Sb4SeS5 [P21/m] by PBE0@PBE → calculated E_gap 2.22 eV
ScHfRu₂ [P4/mmm] by DFT (PBE) → formation energy -0.70 eV/atom
MoO₃ [Ama2] by PBE+D3(BJ) → ε_s 10.3; vs lab value: MoO3 (Pnma): static permittivity = 17 (at 1 kHz)
Mg₂WB₆ [P6/mmm], +2% (0001) biaxial strain by PET-OMat-S (machine-learned potential) → E_strained − E_unstrained 12.79 meV atom⁻¹, average of the two in-plane principal stresses (tension taken as positive) 10.24 GPa
cubic spinel CuCr₂O₄, +1.5% biaxial strain parallel to (111), zero out-of-plane strain by DFT (PBE) → total magnetic moment per atom 0.71 Bohr magnetons per atom; vs lab value: unstrained CuCr2O4 (spinel): saturation moment per atom = 0.103 μB
Zr3As [P63/mmc] by MS2 (remark: doubtful: it includes the strain energy of another functional's geometry) → formation energy -0.44 eV/atom
SnO, sheet by r2SCAN meta-GGA → calculated E_gap 2.86 eV
SnSi₂ [P3m1] by DFT (PBE) → cell length a 4.099 Å, lattice parameter c 20.65 Å, density 3.866 g/cc, mean nearest-neighbor separation 2.476 Å, shortest Si–neighbor distance in the first coordination shell 2.379 Å, distance from silicon to the furthest atom in its first coordination sphere 2.634 Å
rhodochrosite (MnCO₃) [R-3c], +2% (10-10) biaxial strain by DFT (PBE) → total magnetic moment per atom 0.00 Bohr magnetons per atom
LuNbO₄ [I4₁/amd] by r2SCAN+rVV10 → electron effective mass m* 1.03 m₀
Sc₂Ni₂SnS [R3m], +2% (0001) biaxial strain by DFT (PBEsol) (remark: doubtful) → DOS near E_F (about ±0.2 eV) 0.137 states/eV per atom
Hf₄S₇Se [P3m1], -2.25% (0001) biaxial strain by revPBE → electron effective mass m* 0.42 m₀
Pb₂AlTaO₆ [P4/mmm] by DFT (PBE) → volume 12.6 Å³/atom
lithium niobite (LiNbO₂), +2% (0001) biaxial strain by DFT (PBEsol) → harmonic mean of the directional hole effective masses 0.582 m₀, E_strained − E_unstrained 11.79 meV atom⁻¹, average of the two in-plane principal stresses (tension taken as positive) 10.22 GPa
ScPbAsBr2 [P-6m2] by r2SCAN+rVV10 → density 4.233 g/cc, mean nearest-neighbor separation 2.863 Å, cell length a 4.348 Å, lattice parameter c 11.66 Å, average nearest-neighbor distance at the 3-coordinate As site 2.511 Å
LiNbO₃ [R3m] by PET-OMat-S (machine-learned potential) → volume 13.0 Å³/atom; vs lab value: LiNbO3 (R3c): volume = 10.62 Å³/atom (293 K, diffraction)